| formula | symmetry | system | method | remark | result | measured |
|---|---|---|---|---|---|---|
| LaPO4 | P21/c | - | r2SCAN+D3 | - | lattice constant a 6.494 Å; lattice constant b 7.071 Å; lattice constant c 8.279 Å; cell angle β 126.60 degrees | a = 6.839, b = 7.075, c = 6.508 Å (monazite, P21/n setting, powder XRD, on the paper's own axes) |
| wurtzite-derived BeSiN2 | - | - | vdW-DF2 | - | elastic constant C33 494 GPa; elastic constant C44 159 GPa; elastic constant C66 186 GPa | - |
| LiIn | Fd-3m | - | rev-vdW-DF2 | - | longitudinal speed of sound 3.06 km/s; transverse speed of sound 1.37 km/s; Debye temperature 142 K | - |
| TlBiTe2 | R-3m | - | GGA-PBE | - | energy of formation -0.31 eV per atom | - |
| K2CuNbS4 | Fddd | - | DFT-LDA | - | volume 23.8 Å³ per atom | volume 26.50 Å³/atom (diffraction) |
| hübnerite (MnWO4) | - | - | PBEsol, under hydrostatic pressure | - | bulk modulus 132 GPa | bulk modulus 131 GPa (single crystal, high-pressure single-crystal diffraction of Macavei and Schulz) |
| C15 HfCo2 | - | - | DFT-LDA | - | spin moment of Hf 0.00 μB; spin moment of Co 0.00 μB | - |
| α-MnS | - | on the r2SCAN structure | G0W0@HSE06 with spin-orbit coupling | - | computed band gap 3.47 eV | - |
| langasite-type Sr3Ga3TaSi2O14 | - | - | GGA-PBEsol | - | static permittivity 15.6 | static permittivity 13.1 (Ca3Ga2Ge4O14 type, single crystal, in the basal plane) |
| TlCl | Pm-3m | - | HSE | - | isotropic shear modulus 8.47 GPa; isotropic Young's modulus 22.6 GPa; isotropic Poisson's ratio 0.336; elastic constant C11 41.8 GPa; elastic constant C12 13.6 GPa; elastic constant C13 13.6 GPa | shear modulus 9.2 GPa, Young's modulus 25 GPa, Poisson's ratio 0.33, C11 40.1 GPa (single crystal), C12 15.3 GPa (single crystal) |
| karrooite (MgTi2O5) | Cmcm | - | r2SCAN+D3 | - | bulk modulus 181 GPa | bulk modulus 158 GPa (karrooite (pseudobrookite type), disordered cations, K' fixed at 4, high-pressure X-ray diffraction) |
| zinc-blende InAs | F-43m | - | HSE06+D3 | - | computed band gap 0.59 eV | band gap 0.36 eV (cubic, 300 K) |
| tremolite Ca2Mg5Si8O22(OH)2 | - | - | revPBE | - | lattice constant a 10.131 Å; lattice constant b 18.400 Å; lattice constant c 5.387 Å; cell angle β 103.85 degrees | - |
| C15 CsBi2 | - | - | SCAN | - | lattice constant a 9.688 Å | a = 9.76 Å (C15 Cu2Mg type) |
| Cs2Hg6S7 | P42nm | - | revTPSS | - | volume 28.1 Å³ per atom | volume 27.62 Å³/atom (215 K, diffraction) |
| C15 ZrZn2 | - | - | GGA-PBEsol | - | energy of formation -0.33 eV per atom | formation enthalpy -148 kJ/mol (298 K) |
| rock-salt NbC | - | - | BLYP | - | energy of formation -0.47 eV per atom | formation enthalpy -138.9 kJ/mol (298 K) |
| BiTaO4 | Pnna | - | GGA-PBE | of the electrons alone, at long wavelengths | refractive index 2.40; birefringence 0.0751 | - |
| B6O | R-3m | - | HSE | - | computed band gap 2.84 eV | - |
| Eu | Im-3m | - | GGA-PBE | - | elastic constant C33 18.0 GPa; elastic constant C44 17.8 GPa; elastic constant C66 17.8 GPa | - |
| LuIr2 | Fd-3m | - | PBE+D3 | - | volume 17.2 Å³ per atom | volume 17.18 Å³/atom (diffraction) |
| α-GaF3 | - | - | optB88-vdW | - | computed band gap 4.93 eV | band gap 9.8 eV |
| HoNiSb | F-43m | on the r2SCAN structure | HISS | 4f levels left out | computed least direct gap 1.64 eV | - |
| zinc-blende AlSb | - | on the r2SCAN+rVV10 structure | CAM-B3LYP | - | computed band gap 4.29 eV | band gap 1.58 eV (indirect) |
| CdI2-type MgI2 | - | - | GGA-PBEsol | - | energy of formation -1.06 eV per atom | formation enthalpy -364 kJ/mol (trigonal) |
| K2CuIn3Se6 | C2/c | - | rev-vdW-DF2 | - | lattice constant a 11.538 Å; lattice constant b 11.545 Å; lattice constant c 21.409 Å; cell angle β 97.91 degrees | - |
| skutterudite EuOs4Sb12 | - | - | LAK | - | net moment 0.30 μB per atom | saturation moment per atom 0.3529 μB (1.8 K, magnetisation) |
| K2Cd(CN)4 | Fd-3m | - | r²SCAN | - | bulk modulus 17 GPa | - |
| rock-salt NaF | Fm-3m | - | LAK | - | computed band gap 7.34 eV | band gap 11.6 eV (NaCl structure) |
| zinc-blende CdS | F-43m | - | rev-vdW-DF2 | - | elastic constant C33 68.7 GPa; elastic constant C44 24.4 GPa; elastic constant C66 24.4 GPa | - |
| Ni3Si | Pm-3m | - | r²SCAN | - | isotropic shear modulus 117 GPa; isotropic Young's modulus 303 GPa; isotropic Poisson's ratio 0.291; elastic constant C11 349 GPa; elastic constant C12 187 GPa; elastic constant C13 187 GPa | Young's modulus 139.3 GPa |
| columbite MgNb2O6 | - | - | DFT-LDA | - | computed band gap 3.68 eV | optical gap 4.2 eV (single crystal, 15 K, optical absorption edge) |